First-principles data

We ran r2SCAN+U on LaCrSnO6 (#163) and found that its volume is 13.3 Å³/atom. We ran r2SCAN on FeRh6Pt5 (#71) and found that its volume is 14.3 Å³/atom. When Cr2GeVS6 (#146) is calculated with r2SCAN, the volume is 17.5 Å³/atom. When EuAg5 (#191) is calculated with r2SCAN, the volume is 21.2 Å³/atom. In the lab, EuAg5 (P6/mmm) shows a volume of 21.17 Å³/atom (diffraction). We ran r2SCAN on manganese thiogallate (#111) and found that its volume is 21.6 Å³/atom. Experiment gives MnGa2S4 (C2/c) a volume of 20.77 Å³/atom (diffraction). We ran r2SCAN+U on Fe6O7F5 (#6) and found that its volume is 10.9 Å³/atom. When Ti2CoRh2CuAl2 (P-4m2) is calculated with r2SCAN, the volume is 13.6 Å³/atom. We ran r2SCAN on Tl2RhF5 (#15) and found that its volume is 17.0 Å³/atom. We ran r2SCAN+U on Sr3FeScO6 (R-3c) and found that its volume is 13.7 Å³/atom. We ran r2SCAN on Pt6Cu2Al (#136) and found that its volume is 14.2 Å³/atom. When BaHg2O2Cl2 (#127) is calculated with r2SCAN, the volume is 22.0 Å³/atom. When HoPtGe (#62) is calculated with r2SCAN, the volume is 19.0 Å³/atom. When RbMnScSe3 (#63) is calculated with r2SCAN+rVV10, the volume is 26.4 Å³/atom. We ran r2SCAN+rVV10 on UTe4Br5 (#2) and found that its volume is 35.2 Å³/atom. In the lab, it shows a volume of 35.16 Å³/atom (diffraction). When Ag3SbCl2F6 (#12) is calculated with r2SCAN, the volume is 18.3 Å³/atom. We ran r2SCAN on BaSrHfNbO6 (F-43m) and found that its volume is 13.9 Å³/atom. We ran r2SCAN on Y2Ni5Zn12 (#166) and found that its volume is 14.4 Å³/atom. When CaPd12Sn3 (P4/mmm) is calculated with r2SCAN, the volume is 16.3 Å³/atom. When NaUCl4 (#12) is calculated with r2SCAN+rVV10, the volume is 28.2 Å³/atom. When Rb3DyTa2O8 (#164) is calculated with r2SCAN, the volume is 18.8 Å³/atom. When V5W4Mo (P4/mmm) is calculated with r2SCAN, the volume is 14.4 Å³/atom. We ran r2SCAN+U on Cu(BF4)F (C2/c) and found that its volume is 12.2 Å³/atom. We ran r2SCAN on Ti3NiIr2GaAl2 (#38) and found that its volume is 14.6 Å³/atom. When BaRhIn (P213) is calculated with r2SCAN, the volume is 30.0 Å³/atom.